First-principles data

## wurtzite magnesium selenide (P6₃mc, no. 186)
HSE06 results
hole mass (harmonic mean over directions): 0.585 m_e

## rock-salt ZrN (Fm-3m)
PET-MAD-S 1.6 (machine-learned potential) results
shear modulus (Hill average): 132.2 GPa
Young's modulus (Hill average): 327.6 GPa
elastic constant C11: 477.9 GPa
elastic constant C12: 75.13 GPa
elastic constant C44: 99.06 GPa
Poisson's ratio (Hill average): 0.239
expt.: shear modulus 153 GPa (rock salt, average shear modulus), Young's modulus 510 GPa (fcc), C11 471 GPa (rock salt), C12 88 GPa (295 K, neutron scattering), C44 138 GPa (rock salt), Poisson's ratio 0.25

## monoclinic Mg₂ZnCdSSe₃ (Cm, no. 8), superlattice with 1/1 periodicity
PET-OMAD-S (machine-learned potential) results
bulk modulus: 52 GPa

## monoclinic HfZrAl₃ (C2, no. 5), superlattice with 4/4 periodicity
r2SCAN results
density of states within about 0.4 eV of the Fermi level: 0.492 states/eV per atom

## tetragonal Ga₂Se₂S (I4₁md, no. 109)
PBEsol results
elastic constant C33: 44.37 GPa
elastic constant C44: 17.51 GPa
highest zone-centre vibration of the computed cell: 385.0 cm⁻¹
median energy of the optical transitions: 5.249 eV
Poisson's ratio (Hill average): 0.330
longitudinal speed of sound in a polycrystal: 3.198 km/s

## tetragonal HfTiPd₆ (P4/mmm, no. 123), superlattice with 2/2 periodicity
HSE06 results
density of states within about 0.4 eV of the Fermi level: 0.420 states/eV per atom

## CrMoB (P4/mbm), 1 + 1 superlattice
r2SCAN results
energy of formation: -0.3 eV per atom

## CdI2-type hafnium disulphide
LDA results
hole mass (harmonic mean over directions): 0.730 m_e